Calculated properties

With r²SCAN, we obtain for Pb3CdSSe3 in P4mm (-0.5% biaxial strain in the (001) plane) (remark: doubtful: the gap is so narrow that the bands may be crossed or inverted) a calculated smallest direct gap of 0.565 eV.
With GGA-PBEsol, we obtain for monoclinic SnPb3S4 in C2/c, #15 (-1.5% uniaxial deformation along [001], cell otherwise fixed) (remark: doubtful: the gap is so narrow that the bands may be crossed or inverted) a calculated smallest direct gap of 0.037 eV.
With HSE, we obtain for Sn2ZnO3 in P21/m a calculated smallest direct gap of 1.384 eV and a hole mass (harmonic mean over directions) of 0.708 m_e.
Measurements on Cu2SrO2 (I41/amd) find a band gap of 3.3 eV. With DD-RSH-CAM, we obtain for tetragonal Cu2SrO2 in I41/amd, #141 a calculated smallest direct gap of 4.133 eV.
Measurements on Sb2S3 (Pnma) at ambient pressure find a smallest direct gap of 1.72 eV (single crystal, optical absorption). Calculations on rhombohedral Sb2S3 in R-3c, #167 (at 1.5 GPa) with TM yield a calculated smallest direct gap of 1.081 eV.
With M06-SX, we obtain for Pb4Cd2TeSSe4 in C2 (+0.8% biaxial strain in the (100) plane) a calculated smallest direct gap of 1.353 eV.
Calculations on orthorhombic CdAs2 in Pna21, #33 with TASK yield a calculated smallest direct gap of 1.736 eV.
Calculations on orthorhombic CH3SiNO in Pnma, #62 with evGW0@r2SCAN yield a calculated smallest direct gap of 9.265 eV.